* MgIr2Ga2 [P4/mbm], at 6 GPa: r2SCAN volumetric strain -3.016 %
* AgCuO4Sc2 [C2/m], 4.5 GPa: HSE06 calculated band-gap energy 3.70 eV
* NaIn2Br3 [Immm], Immm order: HSE06 atomic volume 34.0 Å³/atom
* Sn4Pb2STe5 [P3m1], +1.5% uniaxial strain along [11-20]: mBEEF atomic volume 32.2 Å³/atom
* Al6CoTi [P-6m2]: MACE-MPA-0 (machine-learned potential) E_f -0.20 eV/atom
* In2Ni3Sn3 [R-3m]: r2SCAN E_f 0.30 eV/atom
* C3H5AuIN [P21/m]: r2SCAN+D3(BJ) (remark: doubtful) electron band mass 4.08 m_e
* Al2Co4CuNi [Cmmm]: PBEsol N(E) within ~0.2 eV of E_F 1.331 states/eV per atom, degree of spin polarisation around E_F -67.18 %, largest atomic spin magnetic moment 1.083 μ_B
* CoNi3Ti4 [P-1], P-1-type order, 38% pairs of dissimilar atoms: PBEsol N(E) within ~0.4 eV of E_F 0.824 states/eV per atom, ΔE relative to the Cm ordered structure (50% unlike pairs) -2.638 meV/atom
* AgSb [Cmcm]: PBEsol atomic volume 21.8 Å³/atom
* AuMnSe4 [P2/m], parallel spins: TM N(E) within ~0.4 eV of E_F 0.359 states/eV per atom, degree of spin polarisation around E_F -52.01 %, largest atomic spin magnetic moment 2.283 μ_B
* Ni7Re [P-6m2]: PBEsol E_f 0.02 eV/atom
* AgCo7Ta4 [R-3m], [1-100] axis strained by -3%, remaining dimensions unchanged: HSEsol calculated band-gap energy 0.00 eV
* Cu3PSe4 [I-42m]: vdW-DF atomic volume 23.5 Å³/atom [measured: Cu3PSe4 (Pmn21): volume = 20.45 Å³/atom (diffraction)]
* CuSc6SeTe [P-6]: r2SCAN N(E) within ~0.4 eV of E_F 1.004 states/eV per atom
* C10H6F6N2O2 [P-1], 6 GPa: HSE06+D3(BJ) (remark: doubtful: the cell isn't fully relaxed) calculated band-gap energy 3.71 eV
* S3Sr [Aea2], ε_biax = +2.4% in the (001) plane: HSE06 atomic volume 26.1 Å³/atom
* GeS2Sc2Te2 [Imm2], +0.75% [010] uniaxial strain: PBEsol strain-induced change in total energy 0.614 meV/atom, σ (uniaxial, tension positive) 1.074 GPa
* C2InV5 [Immm]: HSE06 calculated band-gap energy 0.00 eV
* Co4Ni5Pt [Amm2], sheared by +3.6% between the [100] and [001] axes: PBEsol calculated band-gap energy 0.00 eV
* ClH4Na2O4Sc [P4/nmm]: G0W0+BSE binding energy E_b of the lowest-energy direct exciton 1.582 eV, lowest bright exciton energy 6.005 eV, refractive index at 589 nm including excitonic effects 1.635
* Ge2SnTe4 [C2/m]: PET-MAD-S 1.6 (machine-learned potential) atomic volume 30.6 Å³/atom
* AlIn4Mg2Sn4Zn [I222], ε_biax = -1% in the (010) plane: PBEsol N(E) within ~0.4 eV of E_F 0.370 states/eV per atom, average in-plane stress (σ_xx + σ_yy)/2 (tensile > 0) -0.983 GPa
* GdNiO2 [P4/mmm]: PBEsol atomic volume 11.5 Å³/atom